V2TiZr2N5 (R3m, No. 160), uniaxially strained by +0.75% along [0001] by DFT (PBEsol) → mean atomic volume 10.0 Å³ per atom
CO2-III (Cmce), at 4 GPa by BEEF-vdW → mean atomic volume 12.8 Å³ per atom; vs expt.: CO2 (Pa-3) at ambient pressure: volume 14.82 Å³/atom (150 K, diffraction)